Computed values

Bi2RuFeO6 (R3), +0.8% uniaxial strain along [0001] by PBEsol -> average DOS within approximately ±0.2 eV of the Fermi level 0.698 states/eV per atom, spin polarization near EF 16.50 %, largest on-site spin moment 3.603 μ_B
WMoAl₁₀ (P312), +2% axial strain in the [112̄0] direction by PBEsol -> V/N 15.3 Å^3/atom
GeSi₃O₈ (Cmmm), biaxially strained by +1.6% in the (001) plane by GLLB-SC -> reciprocal of the direction-averaged inverse hole effective mass 1.413 m₀
Ba₃SnO₄, free-standing 2D crystal, uniaxial Δa/a0 = +2%, with a the shortest lattice vector by PBEsol (remark: doubtful) -> lattice parameter along the a axis 4.772 angstrom
Hf₂Si₃C₄Ge (R3m) by LDA -> V/N 13.3 Å^3/atom
hexagonal diamond Si, (101̄0) plane strained biaxially by +1%, remaining dimensions unchanged by PBEsol (remark: without LO-TO splitting) -> maximum zone-center phonon frequency (no LO-TO splitting) 496 cm^-1 [lab value: unstrained Si (4-layer polytype, P63/mmc): highest zone-centre phonon = 516 cm⁻¹ (powder, Raman at room temperature)]
YH3 (Fm-3m), +2.4% biaxial strain in the (001) plane, other dimensions held by PBEsol (remark: without LO-TO splitting) -> maximum zone-center phonon frequency (no LO-TO splitting) 1028 cm^-1
AlB₇N₈ (Pmm2) by GFN1-xTB (tight binding) (remark: doubtful: it relaxed to a cell whose proportions differ from the given one's by over 8%) -> electron band mass 1.27 m₀
TiWAl (P6̄m2) by PET-OMat-S (machine-learned potential) -> heat of formation -0.04 eV per atom
MnFe₂Ni₉ (P4/mmm), biaxially strained by +0.75% in the (001) plane by PBEsol -> strain component in the direction normal to (001) -0.850 %
thortveitite (Sc2Si2O7) (C2/m) by PET-OMAD-S (machine-learned potential) -> min. optical phonon freq. at Γ (imag. as negative) 133.9 cm^-1
Sn3Ge2C (P3m1) by rev-vdW-DF2 -> average DOS within approximately ±0.2 eV of the Fermi level 0.292 states/eV per atom